| Formula | Symmetry | System | lab value | Theory | Remark | Result |
|---|---|---|---|---|---|---|
| Sr<sub>2</sub>CaB<sub>2</sub>O<sub>6</sub> (20-1) | C2/c | - | - | r2SCAN | - | surface energy 0.65 J/m² |
| Pr<sub>2</sub>Li<sub>2</sub>Ge<sub>3</sub> | Cmcm | - | volume = 20.53 Å³/atom (200 K, diffraction) | r2SCAN | - | mean atomic volume 21.0 Å³/atom |
| Li<sub>3</sub>Bi<sub>5</sub>P<sub>6</sub>O<sub>24</sub> | P1 | - | - | the Bethe-Salpeter equation for an X-ray absorption spectrum (on r2SCAN's bands) | at one of P's 6 sites | BSE absorption cross-section at the first P K-edge peak 0.31 Mb |
| alpha-Bi<sub>2</sub>Te<sub>3</sub> | - | - | - | AMSET without the carriers' screening of phonons (r2SCAN's bands fitted to HSE06's, with spin-orbit coupling) | - | Seebeck coefficient calculated with AMSET at 600 K and a hole concentration of 10¹⁹ cm⁻³ -16 μV K⁻¹; polar optical phonon scattering rate of holes in the pure crystal at 600 K 117.7 per ps; polar optical phonon (POP) fraction of intrinsic hole scattering at 600 K 80 % |
| ZnCo<sub>4</sub> | I4/m | - | - | phonons alone in PBEsol, with the spins held in order, at 300 K | - | mean free path of conduction electrons at room temperature limited by lattice vibrations alone 30.2 nm; intrinsic (phonon-limited) resistivity ρ at room temperature 4.70 μΩ-cm |
| Pb2TeS | R-3m | - | - | r2SCAN | - | formation energy per atom -0.56 eV per atom |
| TmCa<sub>2</sub>SbO<sub>6</sub> | P2<sub>1</sub>/c | - | - | HSE06 | 4f levels left out | calculated band gap 5.87 eV |
| Au<sub>2</sub>HgSiSe<sub>3</sub>S | Cm | - | - | r2SCAN+rVV10 | - | magnetic moment 0.00 μ_B/atom |
| Si<sub>2</sub>BP | I-42d | temperature: 300, mass of: B, mass: 28.0 | - | Boltzmann equation in r2SCAN, with B's mass set to 28 | - | directionally averaged κ<sub>L</sub> at room temperature from the r2SCAN phonon BTE with one element's mass altered 127.29 W/m-K; lattice thermal conductivity along the most conductive direction at room temperature (BTE, r2SCAN, atomic mass of one element changed) 128.08 W/m-K; smallest principal component of the lattice thermal conductivity tensor at room temperature from the Boltzmann transport equation with r²SCAN and a modified mass for one element 125.73 W/m-K; r2SCAN-BTE phonon thermal conductivity anisotropy factor (highest/lowest direction) at room temperature after changing the atomic mass of one element 1.02; mean phonon thermal conductivity of the isotopically pure crystal at room temperature from the Boltzmann transport equation in r2SCAN, with the mass of one element altered 146.52 W/m-K; r²SCAN BTE mode-averaged phonon linewidth normalized by frequency at room temperature with mass substitution on one element 0.15 % |
| Ga<sub>2</sub>Fe<sub>6</sub>B (11-20) | P-62m | - | - | r2SCAN | - | surface energy 1.98 J/m² |
| delafossite GaCuO<sub>2</sub> | R-3m | - | GaCuO2 (Pna21): band gap = 1.47 eV (powder, diffuse reflectance absorption edge) | HSE06 | - | calculated minimum direct band gap 3.79 eV |
| VPbO<sub>3</sub> | P4mm | - | - | Boltzmann equation in r2SCAN+U | without scattering by spins | ratio of maximum to minimum directional lattice thermal conductivity at room temperature from the Boltzmann transport equation with r2SCAN+U 1.68; r2SCAN+U BTE phonon thermal conductivity κ<sub>ph</sub> in the direction of poorest heat conduction at room temperature 7.83 W/m-K; r2SCAN+U direction-averaged lattice thermal conductivity κ<sub>L</sub> at room temperature 11.4 W/m-K |
| CsAgN<sub>2</sub>O<sub>6</sub> | C2/m | - | - | r2SCANh | - | formation energy per atom -0.68 eV per atom |
| GdBaCl<sub>5</sub> | C2/c | - | - | harmonic phonons (r2SCAN+rVV10, with PBEsol's Born charges) | - | softest optical mode frequency at the Γ point (r2SCAN, negative for an unstable mode) 29 1/cm; max. phonon frequency at q = 0 (r2SCAN, without NAC) 267 1/cm; lowest r2SCAN vibrational frequency among modes that double the unit cell (negative for an imaginary mode) 16 1/cm; r2SCAN most negative phonon frequency (0 if no imaginary modes) 0 1/cm; ω<sub>max</sub> (r2SCAN) 286 1/cm; mean vibrational frequency from the r²SCAN functional 147 1/cm |
| calcium-ferrite-type Co<sub>2</sub>CaO<sub>4</sub> | - | - | - | r2SCAN | - | optical dielectric constant calculated with r2SCAN 7.50 |
| SnTe<sub>2</sub> | I-42d | - | - | r2SCAN | - | magnetic moment 0.00 μ_B/atom |
| MgS | F-43m | (110) surface | - | r2SCAN+rVV10 | - | ionization potential 6.62 eV |
| Sn<sub>3</sub>Cu<sub>3</sub>Zr<sub>3</sub>H<sub>2</sub> | P-62m | - | - | r2SCAN | - | average interband ε<sub>2</sub> from 800 to 2500 nm 31.7; mean absorption cross section per unit volume of a small sphere in water at wavelengths from 700 to 1350 nm 5.4 μm² per μm³; mean absorption cross section per unit volume of a small sphere in water at wavelengths from 400 to 700 nm 12.5 μm² per μm³ |
| Ba<sub>3</sub>SeO<sub>6</sub> | R-3 | - | - | HSEsol, of the electrons alone, at long wavelengths | - | double refraction 0.010; refraction index 1.950 |
| HgMgTe<sub>2</sub> | I-42d | - | - | an optimally tuned hybrid (PBE-based, with a spin-orbit correction) | - | calculated difference between the minimum direct gap and the fundamental gap with the optimally tuned hybrid functional 0.00 eV |
| Nb6Mo5Ru | Immm | - | - | linear response in r2SCAN | - | electron-phonon coupling strength 0.30 |
| IrLiK<sub>3</sub>O<sub>4</sub> | C2/c | - | - | r2SCAN | - | magnetic moment 0.00 μ_B/atom |
| Ti<sub>2</sub>ThO<sub>6</sub> | C2/c | - | volume = 12.11 Å³/atom (diffraction) | r2SCAN | - | mean atomic volume 12.2 Å³/atom |
| orthorhombic ZnSiN2 | Pna21 | carriers: holes | - | HSE06 without spin-orbit coupling, averaged at 300 K, over all directions | - | HSE06 mean hole effective mass without spin-orbit coupling 1.25 mₑ |